According to PBEsol, Cs2Pd2PtS4 in Fmmm, No. 69 has a S-wave velocity of the polycrystalline material of 1.317 km/s and a Debye temperature (elastic) of 147.9 K.
At the LDA level, Sb substituting for Ge in Zn2SnGeN4 in Pc (1 in 4) shows a computed largest gap near EF of 0.488 eV and a computed E_LUMO − E_HOMO of 0.000 eV.
According to PBEsol, a (110)-oriented surface of ytterbium(II) hydride in Pnma, No. 62 (4.4 Å thin film) (remark: 4f levels left out) has a computed direct band gap of 2.955 eV.
According to PBEsol, ordered Cd0.2Mg0.5Zn0.3Te in Pm, No. 6 has an average electron effective mass of 0.12 m_e.
At the PBEsol level, a (001)-oriented film of nickel monosilicide (film thickness ~11 Å) shows a workfunction of 4.47 eV.
According to MACE-MPA-0 (machine-learned potential), Fe_Co in Co2NiSi6 in P-3m1, No. 164 (site fraction 1/8) has a substitutional energy of 0.56 eV.
At the PBEsol level, the (11-20) surface of TlAlPAs in P3m1 (6.2 Å film) shows an E_surf of 0.59 J/m^2.
At the PBEsol level, V_Ti^0 (8-fold site) in Ge3Ti5 in P63/mcm, No. 193 (32-atom simulation cell) shows a mean outward NN displacement Δr around the defect of -0.064 Å and a maximum host-atom displacement of 0.095 Å.
In experiments on bulk AlP (F-43m), the band gap is 2.45 eV (300 K). According to HSE06@PBE, a (10-10)-oriented surface of wurtzite aluminum monophosphide (13.5 Å thin film) has a computed band-gap energy of 2.52 eV.
According to PBE+D3(BJ), an isolated sheet of ordered In0.5Ga0.5S in P63mc, No. 186 (1 layer thick) has a mean distance to the closest neighbouring atom of 2.444 Å, a thickness d from the bottommost to the topmost atom of 4.950 Å and a lattice parameter along the a axis of 3.721 Å.
At the LDA level, V_Mo^0 (site 2 of 4) in ordered MoS0.25Se1.75 in P3m1, No. 156 (36-atom simulation cell) (remark: doubtful) shows a net spin magnetisation per cell of 0.000 μB.
At the LDA level, V_Al^0 (next to 3 C and 2 O) in aluminium monoxycarbide in P-6m2, No. 187 (32-atom simulation cell) (remark: doubtful: the moment doesn't fit the electron count, so bands are partly filled on this k-mesh) shows a computed largest gap near EF of 1.073 eV and a computed E_LUMO − E_HOMO of 0.000 eV.
At the WC level, alpha-Ti in P63/mmc shows a mean density of states in a window of roughly ±0.2 eV centred on EF of 1.099 states/eV per atom and an average band velocity magnitude at EF of 2.695 10⁵ m/s.
As measured, Pb (Fm-3m) has a volume of 30.32 Å³/atom (diffraction). At the PET-MAD-S 1.6 (machine-learned potential) level, elemental lead in Fm-3m, No. 225 shows a mean atomic volume of 31.3 Å^3/atom.
At the r²SCAN level, an isolated sheet of ordered PtPdSe2Te1.5S0.5 shows an E_f of -0.27 eV/atom.
At the r²SCAN level, ordered In0.5Al0.5As0.5Sb0.5 in Pm, No. 6 shows a mean atomic volume of 28.8 Å^3/atom.
At the HSE06 level, Li4Zn4AsP3 in P-43m shows a computed band-gap energy of 1.60 eV.
According to PBE, ClCsITl in P4mm, No. 99 has a computed direct band gap of 2.771 eV.
As measured, CaSi2 (P-3m1) has a volume of 22.25 Å³/atom (diffraction). According to vdW-DF, 3R-CaSi2 in R-3m has a mean atomic volume of 23.3 Å^3/atom.
According to WC, a (11-20)-oriented surface of CNTi2 in R-3m, No. 166 (9.0 Å thin film) (remark: doubtful: it includes the strain energy of another functional's geometry) has an E_surf of 3.63 J/m^2.
According to SevenNet-l3i5 (machine-learned potential), 4H-Ba0.5Sr0.5MnO3 (remark: not the ground state) has a mean atomic volume of 12.9 Å^3/atom.
In experiments on Nb (Im-3m), the mean surface energy is 2.1 J/m² (high temperature, printed temperature unit doubtful). At the r²SCAN level, a (111)-oriented surface of bcc columbium (7.5 Å thin film) (remark: doubtful: it includes the strain energy of another functional's geometry) shows an E_surf of 2.52 J/m^2.
According to r²SCAN+D3(BJ)-ATM, an isolated sheet of beta-indium(II) selenide (3-layer stack) has a VBM depth below vacuum of 5.79 eV.
At the PET-OMAD-S (machine-learned potential) level, S_i^0 in MoS3TeZr in P3m1, No. 156 (24-atom simulation cell, with respect to the elemental phases) (remark: doubtful: it includes the strain energy of another functional's geometry) shows a formation enthalpy of 0.86 eV.
According to r²SCAN+D3(BJ)-ATM, a (11-20)-oriented surface of GeLiSi in R3m, No. 160 (5.8 Å thin film) (remark: doubtful: it includes the strain energy of another functional's geometry) has an E_surf of 0.96 J/m^2.
At the PBE level, a (11-20)-oriented film of lanthanum lutetium oxide (thickness: approx. 8 Å, indexing: ordered cell, substitution: Y for outermost La) shows a computed direct band gap of 2.844 eV.
At the LDA level, O_N in HfMoN2 in P-6m2, No. 187 (site fraction 1/18) (remark: doubtful: it includes the strain energy of another functional's geometry) shows a substitutional energy of -0.62 eV.
According to HSE06, Sb_Se (next to 1 Mg and 3 Zn) in Mg3Se5TeZn3 in P31m, No. 157 (Sb doping level: 20%) (remark: doubtful) has a computed largest gap near EF of 2.099 eV, a net spin magnetisation per cell of 0.000 μB and a maximum site-projected spin moment of 0.000 μB.
In the lab, the (110) surface of ZnSe (F-43m) shows a surface energy of 0.6 J/m² ((110) face, fracture energy, fracture experiments). According to PBE, a (110)-oriented surface of sphalerite zinc monoselenide (12.2 Å thin film) has an E_surf of 0.32 J/m^2.
Experimentally, Si (Fd-3m) has a volume of 20.02 Å³/atom (300 K, diffraction). At the CHGNet 0.3.0 (machine-learned potential) level, elemental silicon-I shows a mean atomic volume of 20.4 Å^3/atom.
At the PBEsol+D3(BJ) level, Pb substituting for Al (next to 1 As and 3 Sb) in Al3BiAsSb in P3m1 (1 in 12) (remark: doubtful: it includes the strain energy of another functional's geometry) shows a substitutional energy of 1.38 eV.
At the PBE level, the (10-10) surface of wurtzite BP in P63mc (5.5 Å film) shows an EA of 4.51 eV.